We ran optB88-vdW on CuI (No. 129) (under uniaxial strain of -2% in the [110] direction) and found that its mean atomic volume is 27.0 A^3/atom. Measurements on unstrained CuI (F-43m) find a volume of 27.74 Å³/atom (diffraction).
When wurtzite ZnTe is calculated with LDA, the calculated energy gap is 1.37 eV. Measurements on ZnTe (P63mc) find a band gap of 2.3 eV (nanostructure, micro-photoluminescence of single nanowires at room temperature).
We ran PBE on TaNb2P3 (No. 43) ([010], [001] shear strain component = +3%) and found that its energy relative to the unstrained structure is 4.808 meV atom⁻¹ and its stress in shear is 3.285 GPa.
We ran PBE on Nb2CrN3 (No. 71) and found that its cell length a is 3.075 Å, its b-axis length is 4.320 Å, its unit-cell parameter c is 9.233 Å, its volumetric mass density is 7.579 g/cc and its nearest-neighbor distance averaged over all atoms is 2.122 Å.
When Nb2VN3 (C2/m) (+1% biaxial strain in the (001) plane) is calculated with PBEsol, the calculated energy gap is 0.00 eV.
We ran PBEsol on PtZn (No. 194) and found that its volumetric mass density is 13.09 g/cc, its nearest-neighbor distance averaged over all atoms is 2.554 Å, its cell length a is 3.741 Å, its unit-cell parameter c is 5.452 Å and its ⟨d⟩ from the Zn site to its 6 NNs is 2.554 Å.
When ordered W0.25Mo0.75C (No. 25) ((001) plane strained biaxially by +0.8%) is calculated with r2SCAN, the mean atomic volume is 10.5 A^3/atom.
We ran PET-OMAD-S (machine-learned potential) on ordered Sc0.125In0.125Ga0.5Al0.25N (No. 119) and found that its enthalpy of formation is -0.84 eV/atom.